[PET-OMat-S (machine-learned potential)] elpasolite LaLiCs2Cl6 (Fm-3m) (remark: without LO-TO splitting): top zone-centre optical mode = 264 cm^-1
[HSE06@PBE] ZrCl4 (P2/c): computed electronic band gap = 5.2 eV
[DFT-PBE] Pb2TiTaO6 (Fm-3m), at 4 GPa: N(E) within ~0.2 eV of EF = 0.297 states/eV per atom
[PET-MAD-S 1.6 (machine-learned potential)] In3PSb2 (I-4m2): elastic modulus C44 = 31.38 GPa, isotropic Poisson ratio (VRH) = 0.294, theoretical Vickers hardness (Hv, empirical model) = 3.542 GPa, vL (polycrystal) = 3.851 km s⁻¹, speed of sound (shear waves, polycrystal) = 2.081 km s⁻¹, Debye temperature ΘD from the average sound velocity = 218.7 K
[DFT (LDA)] GaTe, sheet, +0.75% biaxial strain in its plane: lowest optical phonon frequency at Γ (imaginary shown as negative) = 46.19 cm^-1
[DFT-PBE] SnZnCSe (I2_12_12_1), -1.5% uniaxial strain along [010]: strain energy = 0.970 meV atom⁻¹, uniaxial normal stress (compression negative) = -0.963 GPa
[PET-OMat-S (machine-learned potential)] WTaO4 (P-42_1m), -1.5% uniaxial strain along [100]: V/N = 13 Å³/atom
[DFT (LDA)] ZrHfAl4C5 (R3m): N(E) within ~0.4 eV of EF = 0.158 states/eV per atom
[MACE-MPA-0 (machine-learned potential)] CaSrNb2O6 (P4/mmm): K0 = 181 GPa
[PBE0@PBE] InGaSe2, sheet, on the lattice of InGaS2: computed electronic band gap = 3.2 eV
[PET-OMat-S (machine-learned potential)] Al2GaBN4 (Pm) (remark: without LO-TO splitting): top zone-centre optical mode = 902 cm^-1
[DFT-PBEsol] CoNbTe2, atomically thin sheet, +1% biaxial strain in its plane: WF = 4.5 eV
[DFT-PBEsol] ScGaN2 (P3m1): computed minimum vertical band gap = 2.274 eV
[BLYP] V3CrO6 (R3): computed electronic band gap = 0.0 eV
[DFT-PBE] NdB6 (Pm-3m) (remark: not the ground state): crystal density = 4.917 g/cc, ⟨dNN⟩ = 1.849 Å, cell parameter a = 4.133 Å, ⟨dNN⟩ (Nd site, 24-fold coordination) = 3.037 Å [experiment: density = 4.93 g/cm³, a = 4.128 Å]
[DFT-PBEsol] In3Ag6Au5 (P3m1): formation energy from the elements = 0.0 eV atom⁻¹